crystal & symmetry & observed & method & formation energy [eV per atom] \\
\hline
Tl₃ScSe₃ & P2₁/m & - & r²SCAN+rVV10 & -1.01 \\
2H-WTe₂ & - & WTe2 (Pmn21): formation enthalpy -38 kJ/mol, or -0.131 eV/atom (single crystal, 298.15 K, fluorine combustion calorimetry) & r²SCAN+D4 & -0.09 \\
Na₃LiTeO₅ & P1̄ & - & r²SCAN & -1.76 \\
Bi₂Te & P3̄m1 & - & LDA & -0.12 \\
Hf₂CoIn & Fm3̄m & - & r²SCAN & -0.18 \\
Bi₈S₃ & R3̄m & - & r²SCAN & -0.16 \\
Li₂SiO₃ & Cmc2₁ & formation enthalpy -1648.1 kJ/mol (298 K) & PBE0 & -2.64 \\
SrSn3S4 & R-3m & - & HSEsol & -0.84 \\
Li₂Mg₃Ti₆O₁₆ & P2₁ & - & r²SCAN & -3.16 \\
Ag2FeI4 & I-42m & - & r²SCANh & -0.43 \\
TlSeS & C2 & - & r²SCAN+rVV10 & -0.15 \\
Y₂Ag₃ & I4/mmm & - & r²SCAN & -0.31 \\
MnTa3Se8 & P-3m1 & - & r²SCAN+rVV10 & -0.86 \\
CuMg₃₀MnO₃₂ & P4/mmm & - & r²SCAN+U & -2.93 \\
ScIn3S6 & I41/amd & - & r²SCAN & -1.10 \\
hexagonal CuFeO₂ & - & CuFeO2 (R-3m): formation enthalpy -512.9 kJ/mol (298 K, Kubaschewski's thermochemical tables) & r²SCAN & -1.22 \\
PdCd₂In & F4̄3m & - & r²SCAN & -0.18 \\
Ni₄CoO₈ & C2/m & - & r²SCAN+U & -0.93 \\
Sc₃SnB & Pm3̄m & - & r²SCAN & -0.69 \\
HgP₂ & P3̄m1 & - & r²SCAN+D4 & 0.04 \\
HfCoBi & Pmma & - & r²SCAN+rVV10 & -0.24 \\
Fe₄Co₅ & I4/mmm & - & r²SCAN & -0.14 \\
Ca4Al2Si2O11 & R-3c & - & r²SCAN+rVV10 & -3.35 \\
thortveitite-type Y₂Si₂O₇ & - & - & PBE0 & -3.39 \\
ilmenite-type LiNbO₃ & - & LiNbO3 (hexagonal, R3c): formation enthalpy -1365.2 kJ/mol, or -2.8299 eV/atom (298 K) & r²SCANh & -2.78 \\
Sr₂PbO₄ & Pbam & formation enthalpy -1565 kJ/mol (powder, 298.15 K, isoperibol solution calorimetry in 6M HCl) & r²SCAN & -2.27 \\
TiOBr & Pmmn & - & rev-vdW-DF2 & -2.25 \\
TiO(SO4) & Pna21 & TiO(SO4) (phase not stated): formation enthalpy -1637 kJ/mol (298 K) & r²SCAN & -2.22 \\
Li₅Ca₃Ag₂ & P4/mbm & - & r²SCAN & -0.11 \\
CuHg₂Te₃ & Imm2 & - & r²SCAN+rVV10 & -0.11 \\
delta-NiIn & Pm3̄m & NiIn (P6/mmm): formation enthalpy -47.35 kJ/mol (298.15 K, experimental value quoted from Schmid) & r²SCAN & -0.12 \\
La₂PdSe₃ & Pnma & - & r²SCAN+rVV10 & -1.92 \\